Ni11Ir24In [Pmmm] by DFT-r2SCAN => shear modulus μ 155 GPa, E-modulus 399 GPa
MgCdTe₂ [Pna2₁, No. 33] by r²SCAN+rVV10 => shear modulus μ 13 GPa, E-modulus 35 GPa
In2Cr2Ti4N5 [P-3m1] by DFT-r2SCAN => shear modulus μ 101 GPa, E-modulus 249 GPa
V₇(BO₃)₈ [P1, No. 1] by r²SCAN+U => shear modulus μ 84 GPa, E-modulus 213 GPa
MgNiP₂O₇ [C2, No. 5] by r²SCAN+U => shear modulus μ 68 GPa, E-modulus 176 GPa
Fe₁₀Pt₁₇Al₃ [P2/m, No. 10] by DFT-r2SCAN => shear modulus μ 77 GPa, E-modulus 206 GPa
La₂RhCu₂ [Cmcm, No. 63] by DFT-r2SCAN => shear modulus μ 21 GPa, E-modulus 58 GPa
CdBeSeS [Cc, No. 9] by r²SCAN+rVV10 => shear modulus μ 32 GPa, E-modulus 83 GPa
NbVO₅ [Pnma, No. 62] by DFT-r2SCAN => shear modulus μ 43 GPa, E-modulus 115 GPa
Ti3Ru6AlSi2 [Immm] by DFT-r2SCAN => shear modulus μ 126 GPa, E-modulus 323 GPa
Sm₂MnScO₆ [P1̄, No. 2] by r²SCAN+U => shear modulus μ 81 GPa, E-modulus 211 GPa
KAgTe [P6₃/mmc, No. 194] by r²SCAN+rVV10 => shear modulus μ 17 GPa, E-modulus 44 GPa
Sr₆Mn₂TiGe₃O₁₈ [P4mm, No. 99] by DFT-r2SCAN => shear modulus μ 130 GPa, E-modulus 319 GPa
MgZr₂TiC₂N₂ [R3̄m, No. 166] by DFT-r2SCAN => shear modulus μ 153 GPa, E-modulus 369 GPa
Cu₂AsO₄ [I4₁/amd, No. 141] by DFT-r2SCAN => shear modulus μ 28 GPa, E-modulus 76 GPa
Nb₂O₅ (niobia) [P6₄, No. 172] by DFT-r2SCAN => shear modulus μ 28 GPa, E-modulus 63 GPa; vs measured: Nb2O5 (P2/m): shear modulus 58.5 GPa (polycrystal, 295 K, sonic resonance); Nb2O5 (phase not stated): Young's modulus 150 GPa (ceramic, 293 K, hot pressed, approximate value)
CsRbW₃Tc₃Sb₃Se₃ [P2₁/m, No. 11] by r²SCAN+rVV10 => shear modulus μ 17 GPa, E-modulus 44 GPa
Bi₆CuZr₆S₁₉Cl₅ [Pmn2₁, No. 31] by r²SCAN+rVV10 => shear modulus μ 17 GPa, E-modulus 42 GPa
Sc₇TiV₇O₂₈(CO₄) [Fmm2, No. 42] by DFT-r2SCAN => shear modulus μ 62 GPa, E-modulus 164 GPa
Ac₃Sc₂AsS₆ [Cmc2₁, No. 36] by r²SCAN+rVV10 => shear modulus μ 22 GPa, E-modulus 59 GPa
Zr7N8 [Fmm2] by DFT (LDA) => shear modulus μ 146 GPa, E-modulus 364 GPa
SmZr₂N₃ [P3̄m1, No. 164] by DFT-r2SCAN => shear modulus μ 150 GPa, E-modulus 369 GPa
CsCuThTe₃ [Cmcm, No. 63] by DFT-r2SCAN => shear modulus μ 13 GPa, E-modulus 32 GPa
Al₂V₃O₈ [P4₃2₁2, No. 96] by DFT-r2SCAN => shear modulus μ 76 GPa, E-modulus 200 GPa
Sc₄GeSe₃ [Pnnm, No. 58] by DFT-r2SCAN => shear modulus μ 55 GPa, E-modulus 136 GPa
LiTi₂N₃ [Fddd, No. 70] by DFT-r2SCAN => shear modulus μ 154 GPa, E-modulus 366 GPa
Bi2Nb5O4 [I4/mmm] by r²SCAN+rVV10 => shear modulus μ 48 GPa, E-modulus 120 GPa
LiMgOF [P4/nmm, No. 129] by DFT-r2SCAN => shear modulus μ 90 GPa, E-modulus 216 GPa
Al2MoO6 [P42/mnm] by DFT-r2SCAN => shear modulus μ 136 GPa, E-modulus 341 GPa
Cd₂SbBr₂ [P2₁/c, No. 14] by r²SCAN+D4 => shear modulus μ 10 GPa, E-modulus 27 GPa
MgAl₂SiO₆ [Cmcm, No. 63] by DFT-r2SCAN => shear modulus μ 123 GPa, E-modulus 304 GPa
SrY₂Ge₄O₁₂ [P4/nbm, No. 125] by DFT-r2SCAN => shear modulus μ 55 GPa, E-modulus 142 GPa